Simulation summary

## AuPd<sub>4</sub>Fe [#47], parallel spins
HSE results
theoretical band gap E<sub>g</sub>: 0.0 eV

## CuNiBa<sub>6</sub> [#163]
PBEsol+SOC results
theoretical band gap E<sub>g</sub>: 0.0 eV

## Ga6IrTeSe [P-62m]
GGA-PBEsol results
relative energy vs. P-62c ordering: 0.121 meV/atom

## Ce<sub>2</sub>N<sub>2</sub>Cl<sub>5</sub> [#65], pressure: 3 GPa
GGA-PBEsol results
volume per atom: 24 A^3/atom

## Sr<sub>2</sub>GeS<sub>3</sub> [#15]
SOGGA results
remark: doubtful: it includes the strain energy of another functional's geometry
enthalpy of formation: -1.5 eV per atom

## TiZrAs<sub>2</sub>Se<sub>2</sub> [#12]
vdW-DF-cx results
theoretical band gap E<sub>g</sub>: 0.0 eV

## Sc<sub>2</sub>OS<sub>2</sub> [#129]
r²SCAN results
a-axis lattice constant: 3.630 Å
c: 13.10 Å
volumetric mass density: 3.270 g/cm^3
average nearest-neighbor distance ⟨d<sub>NN</sub>⟩: 2.292 Å
shortest S–X distance (X in the first shell): 2.345 Å
longest center-to-vertex distance in the S coordination polyhedron: 2.825 Å

## Ir<sub>2</sub>RbCs<sub>3</sub>Cl<sub>2</sub>Br<sub>10</sub> [#25], pressure: 2 GPa
r²SCAN results
longest center-to-vertex distance in the Cs coordination polyhedron: 3.667 Å
relative change in volume ΔV/V<sub>0</sub>: -10.62 %

## AuGa<sub>2</sub>InP<sub>4</sub> [#111]
HLE17 results
theoretical band gap E<sub>g</sub>: 0.0 eV

## Pt<sub>9</sub>Nb<sub>2</sub>Mg [#123]
SevenNet-l3i5 (machine-learned potential) results
remark: without LO-TO splitting
highest-frequency Γ mode without LO–TO splitting: 276 cm^-1

## PdFe4 [C2/m], on the lattice of PdNi4
GGA-PBEsol results
magnetic moment: 2.0 μ_B/atom

## CSe<sub>2</sub> [#136], pressure: 1 GPa
r2SCAN+D4 results
volume per atom: 27 A^3/atom

## hexagonal La2O2S [P-3m1], +3% biaxial strain in the (0001) plane
r²SCAN results
lowest zone-center optical phonon frequency (negative if imaginary): 100.5 cm^-1

## AlB2-type TaB<sub>2</sub> [#191], under uniaxial strain of +1.2% in the [11-20] direction
MS2 results
volume per atom: 9 A^3/atom
lab value: unstrained TaB2 (P6/mmm): volume = 8.98 Å³/atom (diffraction)

## MnAuS<sub>2</sub> [#13]
PBEsol+DMFT results
highest long-lived on-site d-electron moment in the paramagnetic (PM) phase: 2.963 μ_B
largest instantaneous d-shell magnetic moment: 3.281 μ_B

## Ti<sub>2</sub>YN<sub>3</sub> [#139], biaxially strained by -1% in the (001) plane
r²SCAN results
lattice strain perpendicular to the (001) planes: 0.543 %

## Zr3Ga [Pm-3m]
SevenNet-0 (machine-learned potential) results
Voigt–Reuss–Hill shear modulus: 14.42 GPa
Hill-averaged Young's modulus: 41.30 GPa
single-crystal elastic constant C11: 119.3 GPa
single-crystal elastic constant C12: 92.49 GPa
single-crystal elastic constant C44: 15.13 GPa
Poisson's ratio (Voigt–Reuss–Hill average): 0.432

## Sn<sub>3</sub>Fe<sub>3</sub>V<sub>2</sub> [#47]
r²SCAN results
density of electronic states g(E) within roughly 0.2 eV on either side of the Fermi level: 0.560 states/eV per atom
spin polarization near the Fermi level: -19.36 %
maximum spin magnetic moment on a single atom: 2.657 μ_B

## Cu<sub>3</sub>Ge [#221], +2.25% shear deformation between [001] and [110]
MN12-SX results
theoretical band gap E<sub>g</sub>: 0.0 eV

## RuRbO<sub>3</sub> [#166]
SevenNet-l3i5 (machine-learned potential) results
remark: without LO-TO splitting
highest-frequency Γ mode without LO–TO splitting: 586 cm^-1

## CoCuAl2 [Cmme]
HSEsol+SOC results
volume per atom: 12 A^3/atom

## Cs2BaCd2Te4 [C2/m]
HSE results
a-axis lattice constant: 18.43 Å
cell length b: 4.798 Å
c: 9.260 Å
volumetric mass density: 4.921 g/cm^3
average nearest-neighbor distance ⟨d<sub>NN</sub>⟩: 3.138 Å
lattice angle β of the conventional cell: 110.2 °

## WAs [#62], keeping the WP lattice
r²SCAN results
density of electronic states g(E) within roughly 0.2 eV on either side of the Fermi level: 0.334 states/eV per atom
Voigt–Reuss–Hill shear modulus: 137.3 GPa
Hill-averaged Young's modulus: 361.8 GPa
Poisson's ratio (Voigt–Reuss–Hill average): 0.318
isotropic aggregate V<sub>P</sub>: 5.898 km s⁻¹
transverse sound velocity v<sub>t</sub> of the polycrystalline aggregate: 3.048 km s⁻¹

## CrW2CN2 [I4/mmm]
HSE results
volume per atom: 10 A^3/atom